Simulation summary

1. Pb$_{2}$In$_{2}$O$_{5}$ (lead indium oxide) (space group P4/mmm), with the lattice vectors of Ba$_{2}$In$_{2}$O$_{5}$: MACE-MPA-0 (machine-learned potential) (remark: without LO-TO splitting) highest phonon wavenumber at q = 0 (without LO–TO splitting) 579 cm⁻¹
2. TiZrW$_{2}$Si$_{2}$ (titanium zirconium tungsten silicide) (space group I4mm): N12 volume 16.2 Å³/atom
3. ZnHfS$_{3}$ (zinc hafnium sulfide) (space group R$\bar{3}$c): DFT-PBEsol K$_{0}$ 95 GPa
4. Sn$_{3}$MgO$_{4}$ (tin magnesium oxide) (space group Amm2): mTASK calculated direct gap E$_{g}$,dir 3.480 eV
5. ordered Ge$_{0.75}$Si$_{0.25}$O$_{2}$ (space group Immm), with the lattice vectors of Sn$_{3}$SiO$_{8}$: DFT-PBEsol calculated band gap 0.00 eV
6. RbBeAs (rubidium beryllium arsenide) (space group P$\bar{6}$m2): DFT-HSE06 K$_{0}$ 40 GPa
7. LaNb2Ru3 (space group P4/mmm): AM05 calculated band gap 0.00 eV
8. AuInSTe (space group I2$_{1}$2$_{1}$2$_{1}$): DFT-PBEsol (remark: without LO-TO splitting) highest phonon wavenumber at q = 0 (without LO–TO splitting) 274 cm⁻¹
9. Li$_{4}$BaSr$_{3}$P$_{4}$ (lithium barium strontium phosphide) (space group C2/m): DFT-PBEsol volume 22.4 Å³/atom
10. Mg-Ag-Sn compound MgAg$_{2}$Sn (space group P4/mmm): rSCAN E$_{f}$ -0.08 eV atom⁻¹
11. Mg-Mn-Hf-Ir compound Mg$_{2}$MnHf$_{3}$Ir$_{6}$ (space group Immm): r²SCAN+rVV10 net spin moment 0.41 Bohr magnetons per atom
12. MgAcSiBr (space group R$\bar{3}$m): r²SCAN+D3(BJ) E$_{f}$ -1.20 eV atom⁻¹
13. TiPdAs (titanium palladium arsenide) (space group P$\bar{6}$2m): MS-PBEl E$_{f}$ -0.82 eV atom⁻¹
14. Mg-Y-Al-In compound Mg$_{3}$Y$_{6}$Al$_{2}$In (space group Immm): DFT-HSE06 volume 25.4 Å³/atom
15. BaLaNaS$_{3}$ (barium lanthanum sodium sulfide) (space group Cmcm): EV93 electron band mass 0.76 m₀
16. HfTe (hafnium telluride) (space group I4$_{1}$md), +4.5% [110]/[001] shear strain: DFT-r2SCAN (remark: without LO-TO splitting) highest phonon wavenumber at q = 0 (without LO–TO splitting) 186 cm⁻¹
17. gamma-nitrogen (N): v2-sregTM calculated band gap 7.04 eV [experiment: N2 (Pa-3): optical gap 8.5 eV (film, 6 K, VUV absorption)]
18. SrYCuS$_{3}$ (strontium yttrium copper sulfide) (space group Cmcm): DFT (LDA) E$_{f}$ -1.88 eV atom⁻¹
19. Zr-Ag-In compound Zr$_{4}$AgIn (space group P2/m): DFT-HSE06 volume 22.0 Å³/atom
20. BaSnS$_{3}$ (barium tin sulfide) (space group R$\bar{3}$c): DFT-PBEsol elastic modulus C$_{33}$ 83.64 GPa, elastic modulus C$_{44}$ 9.03 GPa, Poisson's ratio ν$_{H}$ in the Hill approximation 0.408, polycrystalline P-wave velocity 4.091 km/s, shear sound speed (polycrystalline) 1.610 km/s, Debye temperature (elastic) 186.3 K
21. LiAsN$_{2}$ (space group I$\bar{4}$2d): DFT-HSE06 (remark: without LO-TO splitting) highest phonon wavenumber at q = 0 (without LO–TO splitting) 886 cm⁻¹
22. KAgZrF$_{6}$ (potassium silver zirconium fluoride) (space group P312), at 5 GPa: r²SCAN+rVV10 volume 15.3 Å³/atom
23. Nb-Ru-Ag compound Nb$_{2}$RuAg (space group P4/mmm): DFT-PBEsol elastic modulus C$_{13}$ 173.0 GPa, elastic modulus C$_{33}$ 319.1 GPa, elastic modulus C$_{44}$ 119.5 GPa, Poisson's ratio ν$_{H}$ in the Hill approximation 0.331, polycrystalline P-wave velocity 5.589 km/s, shear sound speed (polycrystalline) 2.807 km/s
24. Fr$_{2}$KLaI$_{6}$ (francium potassium lanthanum iodide) (space group Fm$\bar{3}$m): DFT-PBEsol average high-frequency dielectric constant 3.340, directionally averaged long-wavelength refractive index 1.828, double refraction (n$_{e}$ − n$_{o}$) 0.000
25. Ca$_{4}$BiTe$_{2}$Br (space group I4/mmm), at 0.5 GPa: MACE-MPA-0 (machine-learned potential) volume 32.3 Å³/atom
26. Ta$_{2}$WSi$_{2}$ (tantalum tungsten silicide) (space group P4/mbm): PET-OMAD-S (machine-learned potential) polycrystalline shear modulus in the Voigt-Reuss-Hill approximation 114.5 GPa, Young's modulus E in the Hill approximation 293.2 GPa, elastic modulus C$_{11}$ 382.5 GPa, elastic modulus C$_{12}$ 159.3 GPa, elastic modulus C$_{13}$ 162.5 GPa, elastic modulus C$_{33}$ 284.9 GPa
27. V$_{2}$Sn$_{3}$S$_{7}$Se$_{3}$ (space group P3m1): HSE06+D3(BJ) density of states within about 0.4 eV of the Fermi energy 0.081 states/eV per atom, spin polarization near the Fermi level 84.87 %, largest local spin magnetic moment μ$_{spin}$ 1.245 μB
28. Ca2RuH6 (space group Fm-3m): DFT-PBEsol Poisson's ratio ν$_{H}$ in the Hill approximation 0.210, polycrystalline P-wave velocity 5.899 km/s, shear sound speed (polycrystalline) 3.575 km/s, Debye temperature (elastic) 545.2 K
29. Ta-Rh-Co compound Ta$_{2}$RhCo (space group P4/mmm): SOGGA11 E$_{f}$ -0.33 eV atom⁻¹
30. Na$_{2}$MgSiSe$_{4}$ (space group I$\bar{4}$2m): DFT-r2SCAN calculated direct gap E$_{g}$,dir 2.834 eV
31. Sc$_{2}$AuO$_{2}$ (scandium gold oxide) (space group I4/mmm): r²SCAN+rVV10 volume 14.6 Å³/atom
32. Ba$_{2}$P$_{2}$O$_{7}$ (dibarium diphosphate) (space group C2/m), with the lattice vectors of Sr$_{2}$P$_{2}$O$_{7}$: r²SCAN+D3(BJ) (remark: without LO-TO splitting) highest phonon wavenumber at q = 0 (without LO–TO splitting) 1144 cm⁻¹